Simulation summary

- NaSiPS in I2<sub>1</sub>2<sub>1</sub>2<sub>1</sub>: DFT-HSE06 calculated bandgap 2.5 eV
- NaPbSb in P63mc, temperature: 300: PET-OMAD, anharmonic (SCPH) (on a structure that the potential relaxed and DFT didn't) MLIP-based SCPH lowest static phonon frequency of the superlattice at room temperature -12 cm⁻¹, lowest static phonon frequency among unit-cell-doubling modes at room temperature from SCPH using a machine-learning interatomic potential 9 cm⁻¹, lattice anharmonicity σ from SCPH calculations at room temperature with a machine-learned force field 0.42
- Ni<sub>3</sub>HgN in Pm-3m: DFT-r2SCAN formation energy from the elements 0.0 eV/atom
- HfAuGa in P-6m2: DFT-r2SCAN formation energy from the elements -0.6 eV/atom
- alpha-Na<sub>2</sub>S<sub>2</sub> in P-62m: DFT-r2SCAN formation energy from the elements -1.0 eV/atom; vs expt.: formation enthalpy -94.9 kcal/mol (298 K)
- NbMo3 in Fm-3m: DFT-r2SCAN calculated bandgap 0.0 eV
- HfRuP in Pnma: DFT-r2SCAN solar absorptance of a flat surface 49 %, LSPR quality factor −ε′/ε″ (λ = 633 nm) 0.00, power reflection coefficient at 633 nm 52 %, T<sub>vis</sub> (daylight, 10 nm thick film) 21 %, reflectance difference between polarizations at 633 nm 7 points
- SrCaSb in I4/mmm: DFT-r2SCAN mass density 3.99 g/cm³, E<sub>hull</sub> (compound itself excluded from the hull) -45 meV/atom, cohesive energy (E<sub>coh</sub>) 3.26 eV/atom
- PbI<sub>2</sub> in Pnma: r2SCAN+rVV10 (remark: without LO-TO splitting) highest Γ-point phonon frequency 120 cm⁻¹; vs expt.: PbI2 (layered hexagonal, P-3m1): highest zone-centre phonon 94.1 cm⁻¹ (film, 300 K, Raman)
- Sc(NH<sub>2</sub>)<sub>3</sub> in P-1: DFT-HSE06 calculated smallest direct gap 4.22 eV
- Lu<sub>2</sub>Se<sub>2</sub>ClF in Cmcm: r2SCAN+D4 total magnetic moment per atom 0.0 μ_B/atom
- RhReAs<sub>2</sub>Te<sub>2</sub> in Pc: r2SCAN+rVV10 total magnetic moment per atom 0.0 μ_B/atom
- NaGeAs in P6<sub>3</sub>mc: r2SCAN+rVV10 E<sub>hull</sub> (compound itself excluded from the hull) 3 meV/atom
- LuScW<sub>2</sub>N<sub>6</sub> in R3: DFT-r2SCAN high-frequency dielectric constant 11.19
- Sr<sub>3</sub>(AsO<sub>4</sub>)<sub>2</sub> in R-3m: evGW0 from r2SCAN E<sub>g</sub>^dir (evGW₀) 7.73 eV
- K<sub>2</sub>PbCl<sub>6</sub> in P-31m: r2SCAN+rVV10 mass density 2.92 g/cm³, E<sub>hull</sub> (compound itself excluded from the hull) 94 meV/atom, cohesive energy (E<sub>coh</sub>) 2.93 eV/atom